Computed values

crystal & symmetry & system & functional & remark & result & measured \\
\hline
TaNb5N6 & P-6m2 & - & PBE & - & atomic volume 10.7 Å^3/atom & - \\
In2GaP3 & Imm2 & - & PET-OMAD-S (machine-learned potential) & without LO-TO splitting & highest Γ-point phonon frequency 355 cm^-1 & - \\
PbSi2CGe2 & Imm2 & - & MACE-MPA-0 (machine-learned potential) & - & atomic volume 21.7 Å^3/atom & - \\
Nb2Mo5 & Fmmm & +2% strain applied along the [100] axis & CHGNet 0.3.0 (machine-learned potential) & - & atomic volume 16.6 Å^3/atom & - \\
WCu & R-3m & (0001) biaxial strain, ε = -0.75% & PBEsol & - & atomic volume 13.8 Å^3/atom & - \\
ordered LiTa0.5Nb0.5O3 & R-3 & +1% strain applied along the [11-20] axis & revPBE & doubtful & electron band mass 0.61 m_e & - \\
ordered NiPtGe0.5Si1.5 & Pm & uniaxial ε_[010] = +1.6%, ε⊥ = 0 & r2SCAN & doubtful: the k-mesh, or the interpolation on it, may be too coarse & D(E) averaged from about 0.2 eV below to about 0.2 eV above EF 0.278 states/eV per atom & - \\
Ti2NbTa2C5 & R3m & at p = 1.5 GPa & optB88-vdW & - & D(E) averaged from about 0.2 eV below to about 0.2 eV above EF 0.305 states/eV per atom & - \\
ordered Cd0.5Mg0.5Te & P3m1 & (0001) biaxial strain, ε = +1.6% & PBEsol & doubtful & average electronic part of the relative permittivity 6.990; static refractive index n(0) averaged over directions 2.644 & - \\
φ-AgIn2 & I4/mcm & (001) biaxial strain, ε = +1.6% & LAK & doubtful: the k-mesh, or the interpolation on it, may be too coarse & D(E) averaged from about 0.2 eV below to about 0.2 eV above EF 0.388 states/eV per atom & - \\
anatase TiO2 & I4_1/amd & - & r²SCAN+rVV10 & doubtful: it includes the strain energy of another functional's geometry & formation energy from the elements -3.39 eV per atom & formation enthalpy = -940 kJ/mol (anatase, 298 K) \\
Nb6As5P & C2 & - & r2SCAN & - & atomic volume 17.5 Å^3/atom & - \\
CuSiO3 & Pmn21 & at 0.5 GPa & PBE+D3(BJ) & - & D(E) averaged from about 0.2 eV below to about 0.2 eV above EF 0.369 states/eV per atom & - \\
CrHI & P6_3/mmc & - & PBEsol & - & D(E) averaged from about 0.2 eV below to about 0.2 eV above EF 0.248 states/eV per atom; degree of spin polarisation around EF 100 %; highest spin moment of any atom 3.771 μ_B & - \\
PbMgSSe & R3m & - & rev-vdW-DF2 & - & formation energy from the elements -0.86 eV per atom & - \\
Co2InSb & C2/m & - & PBEsol & - & shortest Sb–neighbor distance in the first coordination shell 2.483 Å; longest Sb–neighbour distance in the first coordination sphere 2.651 Å & - \\
MgNi2Ga & Fm-3m & - & r2SCAN & - & D(E) averaged from about 0.2 eV below to about 0.2 eV above EF 0.591 states/eV per atom; ⟨vF⟩ 5.415 10⁵ m/s; polycrystalline shear modulus in the Voigt-Reuss-Hill approximation 45.74 GPa; E_VRH 123.6 GPa; C11 156.7 GPa; C12 129.8 GPa & - \\
Ti2MoWCN & Imm2 & (001) biaxial strain, ε = +0.5% & PBE & - & atomic volume 12.7 Å^3/atom & - \\
SrAl4O7 & C2/c & - & HSE06@PBE & - & theoretical direct band gap 5.588 eV & SrAl4O7 (C2/c): optical gap = 5.11 eV (powder, doped with 15% Dy3+, combustion synthesis, UV absorption) \\
α-PbO2-type GeO2 & Pbcn & - & HSE06@PBE & - & theoretical bandgap 3.12 eV & GeO2 (rutile, P42/mnm): band gap = 4.68 eV (10 K, optical absorption) \\
ordered VS1.5Se0.5 & P-6m2 & ordered P-6m2 structure with 20% unlike-atom pairs & r2SCAN & - & net magnetic moment μ 0.31 μ_B/atom & - \\
CoIrNi2Si4 & Pm & - & GFN1-xTB (tight binding) & - & atomic volume 13.8 Å^3/atom & - \\
Y2ScAlO6 & P-6m2 & (0001) biaxial strain, ε = +0.5% & LDA & - & ΔE vs. the undeformed cell 0.536 meV per atom; avg. in-plane stress (+ = tension) 1.390 GPa & - \\
TaGaF5 & Immm & - & PBE+D3(BJ) & - & formation energy from the elements -2.18 eV per atom & - \\